DFT results

r²SCAN gives Ca5Bi2OSe [P4/mmm, no. 123] a formation energy of -1.82 eV per atom.

rVV10 predicts that ZnSnSeTe [P3m1, no. 156] has an average volume per atom of 30.7 Å³/atom.

HSE gives UCuAs2 [P4/nmm, no. 129] an electronic DOS in a window of about ±0.2 eV centered on the Fermi energy of 0.278 states/eV per atom, a spin polarization near the Fermi level of 38.67 % and a maximum spin magnetic moment on a single atom of 2.017 μ_B.

PBEsol+DMFT predicts that TaMnNi5Rh [Pmmm, no. 47] (+1.6% uniaxial strain along [010], other dimensions held) has a max. long-lived d moment (PM state) of 3.697 μ_B and a maximum instantaneous local moment of a d shell of 3.829 μ_B.

WC predicts that RbLa2TlSe4 [P-6m2, no. 187] has a hole eff. mass (directional harmonic avg.) of 0.919 m_e.

r²SCAN gives Ru4Mo3 [I4/mmm, no. 139] a density of 11.03 g/cm^3, an average nearest-neighbor distance of 2.587 angstrom, a lattice parameter a of 3.150 angstrom, a cell parameter along the c axis of 21.01 angstrom and an average nearest-neighbor distance at the 8-coordinate Ru site of 2.713 angstrom.

r²SCAN predicts that Pd5AuAgIn5 [Cm] (+0.5% biaxial strain in the (100) plane) has a largest Pd–ligand distance in the first coordination shell of 2.902 angstrom and a strain perpendicular to the (100) plane of -0.429 %.

AM05 predicts that YZrPt2 [P4/mmm] has an electronic DOS in a window of about ±0.2 eV centered on the Fermi energy of 0.886 states/eV per atom and a Fermi velocity averaged over the Fermi surface of 4.284 10⁵ m/s.

GGA-PBEsol predicts that Sc2CoSn [P4/mmm, no. 123] has an electronic DOS in a window of about ±0.2 eV centered on the Fermi energy of 0.601 states/eV per atom, a Fermi velocity averaged over the Fermi surface of 4.017 10⁵ m/s, a spin polarization near the Fermi level of -8.85 %, a magnetocrystalline anisotropy energy E_MCA (positive favors an easy axis) of 0.001 meV/atom, a uniaxial magnetocrystalline anisotropy constant Ku (positive for easy axis) of 0.011 MJ/m³ and an orbital moment m_orb of the most strongly magnetic element of 0.036 μ_B.

r²SCAN gives MgPbZnSe3 [P3m1] a hole eff. mass (directional harmonic avg.) of 0.311 m_e.

TPSS gives HfPt2S2Se4 [P-3m1, no. 164] (remark: doubtful: the gap is so narrow that the bands may be crossed or inverted) a calculated band-gap energy of 0.07 eV.

GAM predicts that Mg2PSb3 [Cmc21] has a wavenumber of the lowest-lying optical phonon at the Brillouin zone centre (negative if imaginary) of 28.56 cm^-1.

AM05 gives V2Al [I4/mmm, no. 139] an average volume per atom of 13.9 Å³/atom.

r²SCAN predicts that Ni4Sn3Sb [C2/c] has an electronic DOS in a window of about ±0.4 eV centered on the Fermi energy of 0.451 states/eV per atom and an energy per atom referenced to the Pmm2 atomic arrangement of -1.327 meV/atom.

vdW-DF2 predicts that AuBiCo6In4 [P3m1, no. 156] has a net magnetization of 0.50 μB per atom.

HISS gives ScPd3B [Pm-3m, no. 221] (on the lattice of LaPd3B) an electronic DOS in a window of about ±0.2 eV centered on the Fermi energy of 0.495 states/eV per atom, a Voigt–Reuss–Hill shear modulus of 7.60 GPa, a polycrystalline Young's modulus (Hill) of 22.12 GPa, a c11 of 128.6 GPa, a c12 of 57.55 GPa and a c44 of 0.44 GPa.

GGA-PBEsol predicts that MoCu3Co2 [P-6m2, no. 187] (on the lattice of MoRu3Co2) has a calculated band-gap energy of 0.00 eV.

B3LYP gives InBrF [C2/m] a calculated band-gap energy of 3.23 eV.

GGA-PBEsol predicts that Au2AsPO8 [P-4, no. 81] (remark: doubtful) has an effective mass of electrons of 8.47 m_e.

PET-MAD-S 1.6+D3(BJ) (machine-learned potential) gives C12H4P2Se2 [P-1, no. 2] (at 6 GPa) an average volume per atom of 10.9 Å³/atom.

Experimentally, SrMnO3 (P63/mmc) has a volume of 11.64 Å³/atom (diffraction). HISS predicts that SrMnO3 [R-3c, no. 167] (remark: not the ground state; doubtful) has an average volume per atom of 10.7 Å³/atom.

GGA-PBEsol gives K3TeO3F3 [R3, no. 146] a Voigt–Reuss–Hill shear modulus of 16.62 GPa, a polycrystalline Young's modulus (Hill) of 42.94 GPa, a c11 of 65.99 GPa, a c12 of 30.89 GPa and a c13 of 24.02 GPa.

GGA-PBEsol predicts that ordered MgSn0.5Si0.5As2 [I-4, no. 82] (-1% biaxial strain in the (100) plane) has a calculated band-gap energy of 1.06 eV.

GGA-PBEsol predicts that Ag2CuPS4 [Aem2, no. 39] has a formation energy of -0.24 eV per atom.

rVV10 gives C5H10N2NiO8 [P-1, no. 2] (at 4 GPa) (remark: doubtful: the cell isn't fully relaxed; without LO-TO splitting) a highest Γ-point phonon frequency of 3455 cm^-1.

HSE predicts that PuRh2 [Fd-3m, no. 227] has a net magnetization of 1.64 μB per atom.

PBEsol+D3(BJ) gives ZnGaF5 [Immm, no. 71] an effective mass of electrons of 0.42 m_e.

r²SCAN predicts that Mg2Hg4SSe5 [P3m1, no. 156] (-3% biaxial strain in the (0001) plane) (remark: doubtful: the gap is so narrow that the bands may be crossed or inverted) has a calculated smallest direct gap of 0.028 eV.

MN15 gives Ga6N2P3As [P3m1, no. 156] (+1.5% shear strain between [1-100] and [0001]) a calculated band-gap energy of 1.32 eV.

LDA gives Ba2CuFeO3S [P4/nmm, no. 129] (-3.6% biaxial strain in the (100) plane) a net magnetization of 0.55 μB per atom.

r²SCAN gives Sr2UNiO6 [Fm-3m, no. 225] (remark: doubtful; without LO-TO splitting) a highest Γ-point phonon frequency of 768 cm^-1.

AM05 predicts that NiSi2P3 [Cc, no. 9] has an electronic DOS in a window of about ±0.4 eV centered on the Fermi energy of 0.363 states/eV per atom and an energy per atom referenced to the Imm2 atomic arrangement of 18.66 meV/atom.